| Compound | Symmetry | System | experiment | Functional | Remark | Volume [Å³ per atom] |
|---|---|---|---|---|---|---|
| Cu₂HfP₂ | P3̄m1, trigonal | - | - | TM | - | 14.8 |
| MgIn₂S₄ | P6₃mc, hexagonal | +0.5% axial strain in the [11̄00] direction | unstrained MgIn2S4 (Fd-3m): volume = 21.80 Å³/atom (diffraction) | SevenNet-l3i5+D3(BJ) (machine-learned potential) | - | 23.4 |
| Cs₂ZrI₆ | Fm3̄m, cubic | - | - | MS-B86bl | - | 54.3 |
| As₂SeS₂O₂ | C2/c, monoclinic | - | - | r²SCAN+D3(BJ) | - | 19.2 |
| IrGa₄Al | I4/mcm, tetragonal | biaxially strained by -1.2% in the (001) plane | - | DFT (PBEsol) | - | 16.2 |
| ZrCrSb | Pnma, orthorhombic | - | - | r2SCAN meta-GGA | - | 19.9 |
| WTa | Cmme, orthorhombic | - | - | EAM (force field) | - | 16.8 |
| PdNiPtSi₂ | Pmc2₁, orthorhombic | biaxially strained by -1.2% in the (100) plane | - | SevenNet-0 (machine-learned potential) | doubtful: it relaxed to a cell whose proportions differ from the given one's by over 8% | 13.4 |
| TaCo₆Cu | P4/mmm, tetragonal | +1% axial strain in the [001] direction | - | MACE-MPA-0 (machine-learned potential) | - | 11.8 |
| Fe2Pd2Ni3 | C2/m | +1.6% biaxial strain in the (001) plane | - | DFT (PBEsol) | - | 12.2 |
| NaCuCdS2 | P3m1 | at 4.5 GPa | - | PET-MAD-S 1.6 (machine-learned potential) | - | 18.4 |
| Ag₉Zn₂ | C2/m, monoclinic | - | - | DFT (PBEsol) | - | 16.2 |
| Zn6S2Te3Se | P1 | at 1 GPa | - | HSE06 hybrid DFT | - | 24.3 |
| InGa₃As₂P₂ | Pmm2, orthorhombic | - | - | DFT (PBEsol) | - | 22.6 |
| Pd₂CuSn₄ | R3̄m, rhombohedral | biaxially strained by +1% in the (112̄0) plane | - | GAM | - | 22.7 |
| MgCdHg₂Se₄ | Amm2, orthorhombic | - | - | HSE06 hybrid DFT | - | 28.6 |
| TaCo₂Al₅ | I4/mmm, tetragonal | - | - | PET-OMat-S (machine-learned potential) | - | 13.9 |
| AlIn4Sb3As2 | R3m | - | - | PET-OMat-S (machine-learned potential) | - | 32.4 |
| Cs2Au2SeS5 | C2 | - | - | DFT (PBEsol) | - | 28.0 |
| C₁₄H₄S₁₂ | P2₁, monoclinic | - | volume = 16.21 Å³/atom (210 K, diffraction) | HSE06+D3 | - | 16.8 |
| RbMg₄Sb₃ | P4/mmm, tetragonal | - | - | PET-OMAD-S+D3(BJ) (machine-learned potential) | - | 28.1 |
| NpP | Fm-3m | - | - | DFT (PBEsol) | - | 21.0 |
| KBe₂BO₃F₂ | R32, rhombohedral | - | volume = 11.78 Å³/atom (diffraction) | DFT (PBEsol) | - | 11.8 |
| SrPdFeSb2 | F222 | - | - | DFT (PBEsol) | - | 22.5 |
| TiNbW₂Al₁₂ | Pmmm, orthorhombic | +0.5% axial strain in the [100] direction | - | DFT (PBEsol) | - | 15.2 |
| MgSi2O5 | Cmcm | - | - | r2SCAN meta-GGA | - | 9.5 |
| CaCdOS | P63mc | - | - | PET-MAD-S 1.6+D3(BJ) (machine-learned potential) | - | 19.2 |
| Zn₄S₂SeTe | Ama2, orthorhombic | - | - | DFT (PBEsol) | doubtful: it relaxed to a cell whose proportions differ from the given one's by over 8% | 22.1 |
| B2 IrAl | Pm-3m | - | - | DFT-LDA | - | 13.1 |
| LaPd₅Al₄ | P4/mmm, tetragonal | - | - | PET-OMat-S (machine-learned potential) | - | 16.3 |
| SbGaO₂S | P4mm, tetragonal | - | - | r2SCAN meta-GGA | - | 15.5 |
| CeAuGe | P6₃mc, hexagonal | biaxially strained by -1.6% in the (112̄0) plane | unstrained CeAuGe (P63mc): volume = 22.79 Å³/atom (diffraction) | DFT (PBEsol) | - | 21.4 |